1. Ga2Ge4O11 (space group P-1): rev-vdW-DF2 mean atomic volume 14.5 Å^3/atom
2. SnSi2O6 (space group C2): rigid-ion Morse (force field) mean atomic volume 14.8 Å^3/atom
3. MgLaLuO4 (space group I4mm): MACE-MPA-0 (machine-learned potential) mean atomic volume 12.7 Å^3/atom
4. NaBiHf2O6 (space group P4mm): r2SCAN meta-GGA mean atomic volume 13.9 Å^3/atom
5. Sr2PdO3 (space group Immm), +1% uniaxial strain along [001]: DFT (PBEsol) mean atomic volume 14.9 Å^3/atom; vs experiment: unstrained Sr2PdO3 (Immm): volume = 15.10 Å³/atom (diffraction)
6. CsKHCl (space group P4mm), +2.4% uniaxial strain along [001]: SevenNet-l3i5 (machine-learned potential) mean atomic volume 34.6 Å^3/atom
7. Sc5In2N7 (space group I4/mmm), -1.5% biaxial strain in the (001) plane: DFT (PBEsol) mean atomic volume 11.4 Å^3/atom
8. Hf2Se3Te (space group P-3m1): DFT-LDA mean atomic volume 24.6 Å^3/atom